First-principles data

crystal & symmetry & case & method & remark & result & lab value \\
\hline
monoclinic Lu$_2$W$_2$C$_3$ & C2/m & - & SevenNet-l3i5 (machine-learned potential) & - & bulk elastic modulus 163 GPa & - \\
tetragonal Au$_2$WS$_4$ & I-42m & - & r2SCAN+rVV10 & - & electron effective mass m* 0.46 m_0 & - \\
tetragonal ordered Ga$_{0.2}$Al$_{0.8}$As$_{0.8}$Sb$_{0.2}$ & I-4m2 & - & vdW-DF3-opt1 & - & electron effective mass m* 0.10 m_0 & - \\
orthorhombic SrPdFeSb$_2$ & F222 & - & PET-OMat-S (machine-learned potential) & - & bulk elastic modulus 48 GPa & - \\
ordered GeSe$_{0.5}$Te$_{0.5}$ & - & free-standing 2D crystal, +3% uniaxial strain along the shortest lattice vector & HSE12s & doubtful & VBM depth below vacuum 4.50 eV & - \\
tetragonal TaRh$_2$Al$_5$ & I4/mmm & at 6 GPa & r²SCAN & - & a 3.972 Å; lattice constant c 14.37 Å; theoretical density 7.644 g/cm³; average nearest-neighbor distance ⟨d$_{NN}$⟩ 2.553 Å; avg. NN distance at the Rh site (12 neighbors) 2.629 Å & - \\
monoclinic Pt$_2$VS$_6$ & C2/m & - & rVV10+SOC & - & average DOS within approximately ±0.2 eV of the Fermi level 0.474 states/eV per atom; maximum spin magnetic moment on a single atom 1.098 Bohr magnetons; max. abs. orbital moment on a single atom 0.040 Bohr magnetons & - \\
rhombohedral Al$_3$VO$_7$ & R3m & same cell size and shape as Ga$_3$VO$_7$ & SCAN & - & calculated energy gap 3.55 eV & - \\
trigonal NiPd$_3$InBi & P3m1 & - & GGA-PBEsol & - & average DOS within approximately ±0.2 eV of the Fermi level 0.578 states/eV per atom & - \\
Mn2IrCo2CuAl2 & I222 & - & PBEsol+DMFT & - & largest long-lived d-shell local moment in the paramagnetic state 3.354 Bohr magnetons; instantaneous d-shell moment (maximum over sites) 3.547 Bohr magnetons & - \\
tetragonal Ag$_8$Co & I4/mmm & - & HSE12 & not the ground state & calculated energy gap 0.00 eV & - \\
rhombohedral NaN$_3$ & - & - & GGA-PBEsol & - & a 3.637 Å; lattice constant c 15.26 Å; theoretical density 1.853 g/cm³; average nearest-neighbor distance ⟨d$_{NN}$⟩ 1.513 Å & a = 3.646, c = 15.223 Å (diffraction), density 1.846 g/cm³ (F5_1, trigonal) \\
rhombohedral La$_2$SnBr$_2$ & R-3m & - & rVV10 & - & volume 35.9 Å3/atom & - \\
rhombohedral CrCo & R-3m & - & DFT-LDA & - & average DOS within approximately ±0.2 eV of the Fermi level 1.250 states/eV per atom; average electron speed at the Fermi level 3.515 10⁵ m/s & - \\
monoclinic La$_4$H$_{11}$F & Cm & - & r2SCAN+D3(BJ) & - & formation enthalpy -1.01 eV per atom & - \\
monoclinic KrF$_3$ & P2$_1$/c & - & rVV10 & doubtful & electron effective mass m* 2.95 m_0 & - \\
tetragonal TiPd$_2$ & I4/mmm & uniaxially strained by +1.5% along [100] & TASK & - & average DOS within approximately ±0.2 eV of the Fermi level 0.540 states/eV per atom; average electron speed at the Fermi level 3.922 10⁵ m/s & - \\
monoclinic ordered SnS$_{0.4}$Se$_{0.2}$Te$_{0.4}$ & C2/m & - & MACE-MPA-0 (machine-learned potential) & - & volume 28.6 Å3/atom & - \\
Ti4IrNi3 & R-3m & +0.8% biaxial strain in the (0001) plane & HSE03 & - & calculated energy gap 0.00 eV & - \\
orthorhombic C$_2$H$_6$IN & Pbca & - & optB88-vdW & - & volume 12.1 Å3/atom & - \\
Ga2Te5 & I4/m & - & RS-DDH & - & calculated energy gap 1.43 eV & Ga2Te5 (I4/m): smallest direct gap 1.36 eV (film, optical absorption corrected for scattering) \\
rhombohedral LiSc$_2$NbO$_6$ & R3 & - & GGA-PBEsol & - & formation enthalpy -3.13 eV per atom & - \\
orthorhombic MgTeMoO$_6$ & P2$_1$2$_1$2 & +1% equibiaxial strain in (001) & r2SCAN+rVV10 & - & a 5.068 Å; unit-cell edge length b 5.300 Å; lattice constant c 8.742 Å; theoretical density 4.863 g/cm³; average nearest-neighbor distance ⟨d$_{NN}$⟩ 1.847 Å; shortest Mo–neighbor distance in the first coordination shell 1.713 Å & MgTeMoO6 (P21212): a = 5.038, b = 5.269, c = 8.899 Å (296 K, diffraction, on the paper's own axes) \\
hexagonal-diamond Ge & P63/mmc & +3% biaxial strain in the (11-20) plane & HSE & - & energy relative to the unstrained structure 22.66 meV/atom; mean biaxial stress (tension positive) 4.650 GPa & - \\